First-principles data

Calculations on In₃Lu in No. 221 with r2SCAN yield a volume of 23.8 Å³/atom. As measured, it has a volume of 23.59 Å³/atom (diffraction). Calculations on In5P3As2 in Cm (-2.4% uniaxial strain along [010]) with PET-OMAD-S (machine-learned potential) yield a volume of 26.2 Å³/atom. With PET-OMat-S (machine-learned potential), we obtain for ferruccite (sodium borofluoride) (+2% isotropic strain within the (001) plane) a volume of 13.1 Å³/atom. In experiments on unstrained NaBF4 (Cmcm), the volume is 12.11 Å³/atom (diffraction). Calculations on CoHfNiSi₂ in No. 119 with PET-OMat-S (machine-learned potential) yield a volume of 13.4 Å³/atom. Calculations on sodium monoxide (Na₂O) in No. 224 with MACE-MPA-0 (machine-learned potential) yield a volume of 21.1 Å³/atom. In the lab, Na2O (Fm-3m) shows a volume of 14.25 Å³/atom (diffraction). Calculations on stannic sulfide (SnS₂) in No. 227 (+1.5% isotropic strain within the (001) plane) with PBE yield a volume of 24.8 Å³/atom. With PBEsol, we obtain for β-AuTi₃ in No. 223 (-2% isotropic strain within the (001) plane) a volume of 15.5 Å³/atom. As measured, unstrained AuTi3 (Pm-3n) has a volume of 16.54 Å³/atom (diffraction). Calculations on Bi₃Ca₂Mg₄P in No. 156 with PET-OMAD-S (machine-learned potential) yield a volume of 27.2 Å³/atom. With LDA, we obtain for Co₆HfSi₆Zr₂ in No. 12 (uniaxially strained by -1.5% along [100]) a volume of 12.7 Å³/atom. With r2SCAN, we obtain for ordered Sn₀.₅Si₂.₅N₄ in No. 6 a volume of 11.3 Å³/atom. Calculations on Pb₃Se₄Sn₂Te in No. 107 with PET-MAD-S 1.6 (machine-learned potential) yield a volume of 30.2 Å³/atom. Calculations on Co3Cu3Cd2N2 in P-4m2 (+2.4% biaxial strain in the (001) plane) with PBEsol yield a volume of 11.6 Å³/atom. Calculations on ordered Ge₀.₅Si₂.₅N₄ in No. 6 (-2% isotropic strain within the (001) plane) with PBEsol yield a volume of 10.5 Å³/atom. With GFN1-xTB (tight binding), we obtain for ordered NbW₀.₅Mo₀.₅Se₄ in No. 25 (-1% isotropic strain within the (010) plane) a volume of 18.2 Å³/atom. Calculations on ordered HgSe₀.₅Te₀.₅ in No. 12 with PBEsol yield a volume of 25.3 Å³/atom. With PBE+D3(BJ), we obtain for TlGaSeTe in R3m a volume of 29.6 Å³/atom. Calculations on S₄Sn₂WZr in No. 187 (+0.75% isotropic strain within the (0001) plane) with rev-vdW-DF2 yield a volume of 22.3 Å³/atom. Calculations on Ga₄Na in No. 139 (-1.2% isotropic strain within the (001) plane) with MACE-MPA-0 (machine-learned potential) yield a volume of 20.6 Å³/atom. In the lab, unstrained Ga4Na (I4/mmm) shows a volume of 19.96 Å³/atom (diffraction). Calculations on AlAsBiGa in No. 160 (+0.5% isotropic strain within the (112̄0) plane) with PBE yield a volume of 28.6 Å³/atom. With r2SCAN, we obtain for MnNi in No. 166 (remark: doubtful) a volume of 10.4 Å³/atom. As measured, MnNi (P4/mmm) has a volume of 11.89 Å³/atom (diffraction). Calculations on NbO₅Ta in No. 63 with r2SCAN yield a volume of 18.8 Å³/atom. With GFN1-xTB (tight binding), we obtain for AlAsGa₅P₅ in No. 8 a volume of 23.6 Å³/atom. With PBEsol+U, we obtain for cubic lead(II) titanate a volume of 12.1 Å³/atom. As measured, PbTiO3 (P4mm) has a volume of 12.62 Å³/atom (298 K, diffraction). With SevenNet-l3i5 (machine-learned potential), we obtain for CdPd in Pm-3m a volume of 17.7 Å³/atom. In the lab, CdPd (P4/mmm) shows a volume of 16.64 Å³/atom (diffraction). With PBE, we obtain for TiTaNb5N7 in Cm a volume of 10.7 Å³/atom. Calculations on CsCl-type CaCd with CHGNet 0.3.0 (machine-learned potential) yield a volume of 28.8 Å³/atom. Calculations on PtCu3 in C2/m (-1.5% biaxial strain in the (100) plane) with r2SCAN yield a volume of 12.4 Å³/atom. With PET-OMat-S (machine-learned potential), we obtain for CaCdS₃Zn in No. 156 (+2% isotropic strain within the (0001) plane) a volume of 26.3 Å³/atom. With PBE, we obtain for diiron trisulfide (Fe₂S₃) in No. 167 a volume of 13.8 Å³/atom. Calculations on low quartz (silicon(IV) oxide) (+1% isotropic strain within the (0001) plane) with PET-OMAD-S+D3(BJ) (machine-learned potential) yield a volume of 12.6 Å³/atom. Measurements on unstrained SiO2 (P3221) find a volume of 12.57 Å³/atom (diffraction). Calculations on NiAg2Cu4 in I4mm (-3% biaxial strain in the (001) plane) with PBEsol yield a volume of 12.6 Å³/atom. Calculations on ordered Ba₀.₅Ca₀.₅TiO₃ in No. 225 with PBE yield a volume of 12.5 Å³/atom.